Calculated properties

Within PET-OMat-S (machine-learned potential), orthorhombic O4VW (space group Cmmm, no. 65) (remark: doubtful: it relaxed to a cell whose proportions differ from the given one's by over 8%) is found to have an incompressibility of 211 GPa.

rhombohedral CuNi2Ru (space group R3m, no. 160) was studied in MACE-MPA-0 (machine-learned potential), where its incompressibility equals 206 GPa.

orthorhombic AsGaPTl (space group Pmm2, no. 25) (with the lattice vectors of TlInPAs) was studied in DFT-PBE, where its incompressibility equals 29 GPa.

zinc-blende hafnium carbide (space group F-43m, no. 216) was studied in DFT-PBEsol, where its incompressibility equals 167 GPa. As measured, HfC (B1 NaCl, Fm-3m) has a bulk modulus of 242 GPa (298 K).

Within MACE-MPA-0 (machine-learned potential), rhombohedral AgCo3W2 (space group R-3m, no. 166) is found to have an incompressibility of 235 GPa.

Within PET-OMat-S (machine-learned potential), AgPdSn (space group I4/mmm) is found to have an incompressibility of 91 GPa.

Within DFT-PBE, In2Ga3As5 (space group C2) is found to have an incompressibility of 55 GPa.

orthorhombic AlGaP2 (space group Pmn2_1, no. 31) was studied in GFN1-xTB (tight binding), where its incompressibility equals 69 GPa.

Within PET-OMat-S (machine-learned potential), Cu2HgSiSe4 (space group I-4) is found to have an incompressibility of 57 GPa.

cubic Fe3Al (triiron aluminide) (space group Fm-3m, no. 225) was studied in PET-OMat-S (machine-learned potential), where its incompressibility equals 130 GPa. In experiments on it, the bulk modulus is 144 GPa (single crystal, single-crystal elastic constants).

ilmenite-type magnesium metagermanate (space group R-3, no. 148) was studied in DFT-PBE, where its incompressibility equals 164 GPa. Measurements on MgGeO3 (R-3) find a bulk modulus of 195 GPa (ilmenite, diamond-anvil powder XRD).

Fe3NiB4 (space group Pm) was studied in SevenNet-0 (machine-learned potential), where its incompressibility equals 252 GPa.

Within SevenNet-0 (machine-learned potential), orthorhombic AsO4P (space group Cmcm, no. 63) is found to have an incompressibility of 81 GPa.

Within PET-MAD-S 1.6+D3(BJ) (machine-learned potential), tetragonal Al5AsSb4 (space group I-4, no. 82) is found to have an incompressibility of 55 GPa.

Within DFT (LDA), cubic K2TeCl6 (potassium hexachlorotellurate) (space group Fm-3m, no. 225) (with the lattice vectors of Tl2TeCl6) is found to have an incompressibility of 26 GPa.

wurtzite AlP (space group P63mc) was studied in SCAN, where its incompressibility equals 91 GPa. Experimentally, AlP (F-43m) has a bulk modulus of 95 GPa.

cubic Se (selenium) (space group Pm-3m, no. 221) was studied in MACE-MPA-0 (machine-learned potential), where its incompressibility equals 68 GPa. When Se (P3121) is measured, the bulk modulus is 8.3 GPa (298 K).

Within SevenNet-l3i5 (machine-learned potential), monoclinic Lu2Si2O7 (lutetium pyrosilicate) (space group C2/m, no. 12) is found to have an incompressibility of 152 GPa.

Within SevenNet-0+D3(BJ) (machine-learned potential), trigonal S3Se7Sn5 (space group P3m1, no. 156) is found to have an incompressibility of 40 GPa.

Within PET-MAD-S 1.6 (machine-learned potential), monoclinic Ga2N3Y (space group Cm, no. 8) is found to have an incompressibility of 142 GPa.

monoclinic As2Ga4PSb (space group Pm, no. 6) was studied in PET-MAD-S 1.6 (machine-learned potential), where its incompressibility equals 62 GPa.

Within PET-OMAD-S (machine-learned potential), wurtzite aluminum antimonide (space group P6_3mc, no. 186) is found to have an incompressibility of 52 GPa. Experimentally, AlSb (F-43m) has a bulk modulus of 58.17 GPa.

trigonal GaIn2N3 (space group P3m1, no. 156) was studied in DFT-PBEsol, where its incompressibility equals 147 GPa.

Within PET-OMAD-S (machine-learned potential), orthorhombic MgPb2S3 (space group Pmn2_1, no. 31) is found to have an incompressibility of 41 GPa.